DFT results

| formula | space group | case | functional | remark | result | experiment |
|---|---|---|---|---|---|---|
| Mg3TeO6 | R3 | - | HSE06 | - | computed smallest valence-to-conduction band separation at the same k-point 5.15 eV | - |
| H3C–Si(O)–Si–Cl dimers at +1% strain | - | - | PBE | - | strain and steric energy 0.99 eV per dimer; electron removal energy 4.82 eV | - |
| Lu3Ir | Pnma | - | r2SCAN | - | net spin moment 0.00 Bohr magnetons per atom | - |
| Ag2PdO2 | Immm | (001) surface | r²SCAN+rVV10 | - | E_surf 0.71 J m-2 | - |
| SiO2 (ATO, 355 K, 4 bar) | - | 20% Xe/Kr feed, P_des = 0.02 bar | VASP (PBE-TS) | - | adsorption working capacity 0.604 mmol/g; fraction released 59.9 % | - |
| AcRu2B2 | Fddd | - | PBE | - | density ρ 9.46 g/cm³; decomposition energy (negative if stable) -61 meV/atom; crystal binding energy relative to isolated atoms 6.39 eV per atom; density of states at the Fermi level 0.46 per eV per atom | - |
| Be-ZIF with Br at the 2-position and N at the 4- and 5-positions of the linker | - | - | r²SCAN-D4 | - | bulk modulus B (isotropic strain) 17.9 GPa; maximum inscribed sphere diameter 8.35 Å | - |
| CdIn2S4 | I-4 | - | HSE06+D3 | - | net spin moment 0.00 Bohr magnetons per atom | - |
| CaPtBe | I41md | - | r²SCAN+rVV10 | - | cell volume per atom 18.4 Å3/atom | - |
| L10 VRh | - | - | r2SCAN | - | cell volume per atom 13.4 Å3/atom | volume = 13.58 Å³/atom (diffraction) |
| Si: the Si(001) surface with 2 F and 2 O added, structure 052af5 | - | - | Our DFT code (PBEsol) | - | energy difference ΔE with respect to the starting configuration -1.74 eV | - |
| ScIn(AsO4)2 | P21/c | - | r2SCAN | - | cell volume per atom 13.2 Å3/atom | - |
| Pd7SnS | Amm2 | - | PBEsol | - | density ρ 10.84 g/cm³; density of states at the Fermi level 0.42 per eV per atom | - |
| CsCuAu2S2 | C2/m | - | r²SCAN+rVV10 | - | cell volume per atom 27.1 Å3/atom | - |
| Y3Ta2Si3 | P63/mcm | interstitial He | r2SCAN | - | interstitial helium binding energy -1.39 eV; effective volume of one added helium atom 4.6 Å³; M_tot(host cell + one He atom) − M_tot(host cell) -0.66 μB | - |
| B4AsP3 | P3m1 | - | r2SCAN | - | net spin moment 0.00 Bohr magnetons per atom | - |
| AlH3 | Fd-3m | Mg on Al's site | the study of a defect (r²SCAN, against HSE06's band edges) | - | defect formation enthalpy at mid-gap E_F under the growth conditions most favourable to the defect 1.07 eV | - |
| ScCu2Al | Fm-3m | - | r²SCAN+rVV10 | - | net spin moment 0.00 Bohr magnetons per atom | - |
| Rh7B3 | P63mc | (10-10) surface | r2SCAN | - | E_surf 2.18 J m-2 | - |
| Ag3RhCl6 | R-3 | - | HSE06 | - | computed band gap E_g 2.72 eV | - |
| Al2TeO6 | P42/mnm | - | NEVPT2 | - | energy of the ⁴T2 crystal-field band of trivalent chromium 2.28 eV; energy of the ⁴T1(F) ligand-field band of trivalent chromium 3.32 eV | - |
| Cd2SCl2 | I-42d | ion: Cl, by: vacancy | the learned potential PET-MAD (on structures that it relaxed and DFT didn't) | - | vacancy-mediated Cl migration barrier (MLIP) 0.24 eV | - |
| Pb5Bi3Te10 | P-3m1 | - | r2SCAN | - | net spin moment 0.00 Bohr magnetons per atom | - |
| Li2PbF6 | P42/mnm | - | HSE06 | - | computed smallest valence-to-conduction band separation at the same k-point 5.40 eV | - |
| BaSc3N | Pm-3m | - | r2SCAN | - | heat of formation -0.19 eV per atom | - |
| ZrN/HfO2 (1.8 nm)/SiO2 (0.7 nm) gate stack with 1 Zr in the cap plane, 3 vacancies in the oxygen plane, 4 vacancies in the contact plane and 2 O in the second plane | - | - | Our DFT code (LDA) | - | gate voltage at threshold 0.0445 V; Φ_m,eff 4.25 eV; interface separation work (W_sep) 7.47 J m-2 | - |
| LaBiO2Cl2 | P21/m | - | r2SCAN | - | cell volume per atom 19.5 Å3/atom | - |
| NaCaSb3O9 | P-1 | - | r2SCAN | - | net spin moment 0.00 Bohr magnetons per atom | - |
| ZrGa3 | I4/mmm | - | r2SCAN | - | density ρ 7.25 g/cm³; decomposition energy (negative if stable) 12 meV/atom; crystal binding energy relative to isolated atoms 4.06 eV per atom; density of states at the Fermi level 0.26 per eV per atom | - |
| NaAlS2 | P3m1 | (11-21) surface | r²SCAN+rVV10 | perhaps lowered by a distortion | E_surf 0.19 J m-2 | - |
| Sr2Sm8S9F10 | I4/mmm | - | r2SCAN | - | weighted surface energy of the Wulff shape 0.78 J m-2; fraction of the Wulff shape covered by the predominant {hkl} family 38 %; flatness of the Wulff construction 1.38; elongation of the Wulff shape 1; equilibrium morphology sphericity 0.88; nanoparticle formation energy (size 5 nm) -3.272 eV per atom | - |
| YAcS2 | R-3m | - | r2SCAN | - | specific surface energy of the easiest face in its most favourable termination 0.64 J m-2; work function of the most stable termination of the lowest-energy surface 2.06 eV | - |